First-principles data

| crystal | symmetry | system | theory | remark | result | observed |
|---|---|---|---|---|---|---|
| AlB2-type calcium disilicide | - | - | SevenNet-0 (machine-learned potential) | - | cell volume per atom 20 A^3/atom | CaSi2 (P-3m1): volume 22.25 Å³/atom (diffraction) |
| InAl₂GaP₂Sb₂ | Pm | - | HSE | - | calculated minimum direct energy gap 0.825 eV; hole effective mass (harmonic mean over directions) 0.231 m0; G_VRH 36.44 GPa; VRH-averaged elastic modulus E 92.11 GPa; ν_VRH 0.264; empirical-model Hv 5.503 GPa | - |
| Ba₂CaZnO₄ | Cmmm | - | rigid-ion Morse (force field) | - | cell volume per atom 17 A^3/atom | - |
| SrMg₂Ti₂O₇ | Imm2 | at 4 GPa | DD-r2SCANH+SOC | - | calculated minimum direct energy gap 5.165 eV | - |
| Mo4Ru | I4/m | - | r²SCAN | - | ρλ along the c-axis 5.518 10⁻¹⁶ Ω m² | - |
| NbS | P-6m2 | -2% biaxial strain in the (10-10) plane | SevenNet-0 (machine-learned potential) | - | cell volume per atom 16 A^3/atom | unstrained NbS (P-6m2): volume 15.55 Å³/atom (diffraction) |
| tetragonal lead titanium oxide | - | (110) biaxial strain, ε = +4.5% | SCAN+rVV10 | - | cell volume per atom 14 A^3/atom | unstrained PbTiO3 (P4mm): volume 12.67 Å³/atom (158 K, diffraction) |
| SrPdH₆ | R3̄m | -2.25% strain applied along the [0001] axis | MACE-MPA-0 (machine-learned potential) | - | E(ε) − E(0) 0.676 meV atom⁻¹; σ_uniaxial (tensile > 0) -0.926 GPa | - |
| Zn₃Hg₃Se₂S₄ | Cm | - | r²SCAN | without LO-TO splitting | highest optical phonon frequency at Γ 316 cm-1 | - |
| TaNbTi2C3 | R3m | - | rev-vdW-DF2 | doubtful: it includes the strain energy of another functional's geometry | E_form -0.7 eV/atom | - |
| Mg₂Si₂P₂SbAs | P1 | - | DD-r2SCANH | - | calculated E_gap 1.7 eV | - |
| Nb₃In | P6₃/mmc | - | HSE03 | - | N(E) within ~0.2 eV of EF 0.990 states/eV per atom | - |